First-principles data

## CoNiW₂P₄ in P3̄m1
DFT-LDA results
average volume per atom: 13 Å³ per atom

## Ni in Pm3̄n
r²SCAN results
average volume per atom: 11 Å³ per atom
experiment: Ni (Fm-3m): volume = 10.94 Å³/atom (293 K, diffraction)

## MgV₂O₂F₈ in C2/m, pressurized to 1 GPa
rev-vdW-DF2 results
average volume per atom: 14 Å³ per atom

## KScRu₂O₆ in P4/mmm, pressurized to 6 GPa
vdW-DF-cx results
average volume per atom: 11 Å³ per atom

## Ta4Ge3P in R-3m
r²SCAN results
average volume per atom: 17 Å³ per atom

## NiAuPd₃Ga in P6̄m2
optPBE-vdW results
average volume per atom: 15 Å³ per atom

## ScRhPtSn in I-4m2, +1.5% biaxial strain in the (110) plane
GGA-PBEsol results
average volume per atom: 17 Å³ per atom

## MgLa₂TaO₆ in R3̄, ε_biax = -3% in the (112̄0) plane
PET-MAD-S 1.6 (machine-learned potential) results
average volume per atom: 12 Å³ per atom

## Mg₃Hg₃Se₄Te₂ in P3m1
HSE results
average volume per atom: 30 Å³ per atom

## MoCu2 in I4/mmm
SG4 results
average volume per atom: 13 Å³ per atom

## C₄H₁₂Br₄CuN₂ in C2/c, pressurized to 9 GPa
SevenNet-0+D3(BJ) (machine-learned potential) results
remark: doubtful: it relaxed to a cell whose proportions differ from the given one's by over 8%
average volume per atom: 9 Å³ per atom

## Cu3Au-type Ni₃In
optB86b-vdW results
average volume per atom: 13 Å³ per atom

## SnBi₄S₇ in Cm, under uniaxial strain of -1.5% in the [100] direction
HSE results
average volume per atom: 26 Å³ per atom

## CrMn₂Ir in Fm3̄m
MS-PBEl results
remark: doubtful
average volume per atom: 14 Å³ per atom

## Zr₄AsSe₅ in C2/m, ε_biax = +1.2% in the (001) plane
GGA-PBEsol results
average volume per atom: 23 Å³ per atom

## AsSeBr in P3m1
PET-OMat-S+D3(BJ) (machine-learned potential) results
average volume per atom: 26 Å³ per atom